Calculated properties

crystal; space group; case; method; result; experiment
cesium nickel iron arsenide (CsNiFeAs₂); I4̄m2; -; LAK; calculated band gap 0.0 eV; -
γ-gallium selenide; R3m; biaxially strained by +3% in the (0001) plane; PBE+D3(BJ); V/N 25 Å3/atom; unstrained GaSe (P63/mmc): volume = 24.13 Å³/atom (diffraction)